Computed values

crystal, symmetry, system, functional, remark, result, measured
trigonal HfNi2P2, P-3m1, -, WC, -, average volume per atom 14.0 Å³/atom, -
Sr2Rh3Al, R-3m, -, r2SCAN, -, enthalpy of formation -0.49 eV per atom, -
tetragonal Rh4Fe, I4/m, -, HSE06, not the ground state, theoretical Eg 0.00 eV, -
monoclinic Zn5NiO6, C2/m, -, PBEsol, -, lowest optical phonon frequency at Γ (imaginary shown as negative) 133.8 cm⁻¹, -
CrMo2Co6Zn3, Cmmm, on the lattice of CrMo2Ir6Zn3, SevenNet-l3i5 (machine-learned potential), without LO-TO splitting, ω_max(Γ) 233 cm⁻¹, -
TiIrAl5, P4/mmm, -, LDA, -, enthalpy of formation -0.56 eV per atom, -
orthorhombic Sc3P2Se, Immm, -, AM05, -, enthalpy of formation -1.68 eV per atom, -
β-BeO, -, "under uniaxial strain of +4.5% in the [100] direction, other dimensions fixed", HSE06, -, theoretical lowest direct bandgap 8.772 eV, "unstrained BeO (wurtzite, P63mc): band gap = 10.6 eV"
MgZn2Al3, Cmmm, -, PBEsol+D3(BJ), -, average volume per atom 15.7 Å³/atom, -
cubic SnS2, Fd-3m, "under uniaxial strain of -3.6% in the [001] direction, other dimensions fixed", HSE06, -, theoretical Eg 1.94 eV, "unstrained SnS2 (CdI2 type, P-3m1): band gap = 2.21 eV (indirect, optical absorption)"
CuAl2-type In2Cu, -, -, HSE06, -, average DOS within approximately ±0.2 eV of the Fermi level 0.277 states/eV per atom, -
tetragonal CsKOsO4, I-4, lattice fixed to that of CsRbOsO4, HISS+SOC, -, theoretical lowest direct bandgap 3.313 eV, -
tetragonal MgPbSSe, P4/mmm, -, HSE06, -, lowest optical phonon frequency at Γ (imaginary shown as negative) -144.3 cm⁻¹, -
rhombohedral NaLi2P, R3m, -, PBEsol, -, average volume per atom 19.2 Å³/atom, -
tetragonal Ti2WIn, P4/mmm, +2% [110] uniaxial strain, HSE06, -, average volume per atom 17.4 Å³/atom, -
monoclinic MgCdO2, C2/c, -, PBEsol, doubtful, direction-averaged hole mass mh (harmonic mean) 1.637 m0, -
rhombohedral Sc3SbSe2Te4, R3m, -, r²SCAN+D3(BJ), -, enthalpy of formation -1.24 eV per atom, -
tetragonal Ni3Cu, I4/mmm, -, MACE-MPA-0 (machine-learned potential), -, average volume per atom 11.2 Å³/atom, -
Ga8TeSe7, P3m1, -, GLLB-SC, -, direction-averaged hole mass mh (harmonic mean) 0.287 m0, -
tetragonal AgCu2VSe4, P-42m, -, PBEsol, -, elastic stiffness coefficient c13 17.21 GPa; elastic stiffness coefficient c33 63.39 GPa; elastic stiffness coefficient c44 11.92 GPa; Hill-averaged Poisson ratio 0.283; longitudinal acoustic velocity (polycrystalline average) 3.272 km/s; vt (polycrystal) 1.799 km/s, -
tetragonal Co2HfSi2, I4/mmm, +1% biaxial strain parallel to (110), HSE06, without LO-TO splitting, ω_max(Γ) 514 cm⁻¹, -
monoclinic Zr2N2O, C2/m, -, r²SCAN+D3(BJ), -, theoretical Eg 2.60 eV, -
cubic Sc4As3N, Pm-3m, -, r2SCAN, -, average volume per atom 18.5 Å³/atom, -
cubic Ag3Ga, Pm-3m, -0.8% biaxial strain parallel to (111), WC+SOC, -, average DOS within approximately ±0.2 eV of the Fermi level 0.318 states/eV per atom; average band velocity magnitude at EF 11.19 10⁵ m/s, -